| formula | space group | case | functional | remark | result | experimental value |
|---|---|---|---|---|---|---|
| calcium zinc oxide Ca2ZnO3 | Immm, #71 | - | HSE06@PBE | - | calculated band gap 4.2 eV | - |
| ThCr2Si2-type BaPd2As2 | I4/mmm, #139 | - | DFT (PBE) | - | density 7.627 g/cm³; mean NN distance 2.770 Å; unit cell dimension a 4.524 Å; c-axis length 10.64 Å; mean Ba-site bond distance (CN = 16) 3.492 Å | a = 4.489, c = 10.322 Å (ThCr2Si2-type tetragonal, single crystal, 300 K, powder X-ray diffraction) |
| ReMoO5 | Cc | - | MACE-MPA-0 (machine-learned potential) | - | compression modulus 120 GPa | - |
| lithium niobium oxide LiNbO2 | P-6m2, #187 | - | DFT (r2SCAN) | - | DOS within ~0.4 eV of E_F 0.438 states/eV per atom | - |
| Cd4HgS5 | P63mc | - | PET-OMAD-S (machine-learned potential) | - | atomic volume 25 Å3/atom | - |
| HFeS2 | Cmcm | at 12 GPa | DFT (PBEsol) | doubtful | atomic volume 12 Å3/atom | - |
| iron cobalt oxide FeCoO2 | P-3m1, #164 | - | DFT (PBEsol) | - | atomic volume 9 Å3/atom | - |
| lithium niobium oxide LiNbO3 | R3m, #160 | - | PW91 | - | atomic volume 13 Å3/atom | LiNbO3 (R3c): volume = 10.61 Å³/atom (293 K, diffraction) |